EAM (force field) predicts that an AgNi(110) slab (Pm-3m, No. 221) (4.2 Å film) has a surface energy σ of 1.07 J m⁻².
LDA gives a (001) film of NbC (about 9 Å thick, with Cr for the outermost Nb) a magnetic moment per atom of 0.36 Bohr magnetons per atom.
PBE+D3 gives a neutral missing S atom (next to 3 In and 1 Zn) in a sheet of In2ZnS4 (28-atom cell) a calculated width of the largest electronic gap close to EF of 0.902 eV and a calculated HOMO-LUMO gap of 0.902 eV.
PBEsol predicts that Fe at the Os position in A15 OsMo3 (1 in 8) has a substitution energy E_sub of 0.26 eV.
HSE06@PBE predicts that a sheet of SnPtS4 (C2/m) (4 layers) has a calculated min. direct gap of 1.694 eV.
HSE06@PBE predicts that ordered GaSe0.625S0.375 (P3m1, No. 156) has a calculated width of the largest electronic gap close to EF of 1.795 eV and a calculated HOMO-LUMO gap of 1.795 eV.
PBE predicts that a Zn2NiPd(110) slab (Pmmm, No. 47) (4.3 Å film) has a mean nearest-neighbor separation of 2.496 angstrom, a distance between the top and bottom atomic planes of the slab of 2.549 angstrom and a minimum distance between any two atoms of 2.448 angstrom.
PBE+rVV10L gives a freestanding sheet of TiSeTe (P3m1, No. 156) (3 layers) a density of electronic states g(E) within roughly 0.2 eV on either side of the Fermi level of 0.426 states/eV per atom.
PBE gives an alpha-PbO2-type GeO2(100) slab (8.8 Å film) an electron affinity χ of 6.66 eV.
PBEsol gives alpha-PdBi2 (C2/m, No. 12) a length of lattice vector a of 12.71 angstrom, a length of lattice vector b of 4.255 angstrom, a c-axis lattice parameter of 5.644 angstrom, a volumetric mass density of 11.70 g/cc, a mean nearest-neighbor separation of 2.837 angstrom and an angle β between the conventional lattice vectors a and c of 102.6 degrees. Experimentally, it has a = 12.74, b = 4.25, c = 5.665 Å (X-ray diffraction, on the paper's own axes) and a density of 11.65 g/cm³ (α, X-ray density).
r2SCAN+rVV10 gives Hf2CdCuO6 (R3, No. 146) a magnetic moment per atom of 0.10 Bohr magnetons per atom.
PBE gives O substituting for N in rock-salt HfN (Fm-3m) (1 in 16) a substitution energy E_sub of -0.92 eV.
PBEsol predicts that a neutral missing O atom (site 1 of 4) in Si3CO8 (C2, No. 5) (24-atom cell) has an average outward displacement of the defect's nearest neighbors of -0.248 angstrom and a largest host-atom relaxation distance of 0.502 angstrom.
PBEsol gives a neutral N self-interstitial in willemite-II Si3N4 (28-atom cell) a total spin moment per cell of 1 μ_B and a maximum site-projected spin moment of 0.216 μ_B.
PW91 gives an ordered In0.5Ga0.5Bi(11-20) slab (R-3m, No. 166) (6.4 Å film) a calculated VBM–CBM gap of 0.00 eV.
MACE-MPA-0 (machine-learned potential) predicts that a neutral missing N atom (site 15 of 16) in ordered Si1.25Ge1.75N4 (P1, No. 1) (28-atom cell, from the pure elements) has an E_form of 2.89 eV.
HSE03 predicts that a wurtzite MgO(10-10) slab (P63mc, No. 186) (5.7 Å film) has a calculated min. direct gap of 4.258 eV. Measurements on bulk MgO (magnesia, Fm-3m) find a band gap of 7.8 eV.
r²SCAN predicts that MgLi7 (P-6m2, No. 187) has a density of electronic states g(E) within roughly 0.4 eV on either side of the Fermi level of 0.418 states/eV per atom.
PBE predicts that the (100) surface of PtPdSi2 (Pmn21) (3.6 Å film) has a mean nearest-neighbor separation of 2.433 angstrom, a distance between the top and bottom atomic planes of the slab of 2.578 angstrom and a minimum distance between any two atoms of 2.433 angstrom.
rev-vdW-DF2 gives Ga at the Sn position in Sn2Ag (Fm-3m, No. 225) (1 in 16) (remark: doubtful: it includes the strain energy of another functional's geometry) a substitution energy E_sub of 0.07 eV.
HSE06 predicts that the (11-20) surface of BaAgAs (P63/mmc) (4.6 Å film) has a calculated VBM–CBM gap of 1.33 eV.
PBEsol predicts that an ordered Cs0.5K0.5F(110) slab (P4/mmm, No. 123) (5.7 Å film) has a VBM depth below vacuum of 5.23 eV.
rev-vdW-DF2 gives As at the S position (next to 3 Ta) in MoTaS4 (P-6m2, No. 187) (25% As) a density of electronic states g(E) within roughly 0.4 eV on either side of the Fermi level of 0.281 states/eV per atom.
PBEsol gives the (010) surface of HfSnO4 (Cmmm) (10.2 Å film) an electron affinity χ of 5.65 eV.
PET-OMat-S (machine-learned potential) gives CuTh2 (I4/mcm, No. 140) a formation energy per atom of -0.08 eV per atom.
RPBE predicts that a Sn2CuPt(10-10) slab (P-3m1, No. 164) (10.6 Å film) has a vacuum work function of 4.15 eV.
r2SCAN+rVV10 predicts that neutral Mg on the Ge site in Mg2GeSiO6 (R3, No. 146) (40-atom cell, from the pure elements) (remark: doubtful: it includes the strain energy of another functional's geometry) has an E_form of 2.74 eV.
PBE+D3(BJ) predicts that a freestanding sheet of ordered Mo0.5W0.5S2 (Cm, No. 8) (1 layer) (remark: doubtful) has an electron band mass of 0.44 mₑ.
HSE06@PBE gives PbBr2 (Cmce, No. 64) (remark: doubtful: a label or description may not fit the structure that was computed) a calculated min. direct gap of 3.339 eV. In experiments on PbBr2 (Pnma), the optical gap is 3.97 eV (8 K, polarized reflectance).
LAK gives a Hg2MgS3(11-20) slab (P3m1, No. 156) (4.1 Å film) (remark: doubtful: it includes the strain energy of another functional's geometry) a surface energy σ of 0.33 J m⁻².
PET-OMat-S (machine-learned potential) predicts that GaFe2N (P21, No. 4) has a formation energy per atom of 0.08 eV per atom.
HSE06@PBE gives a BiLiSeTe(100) slab (Pmn21, No. 31) (6.7 Å film) a VBM depth below vacuum of 5.18 eV.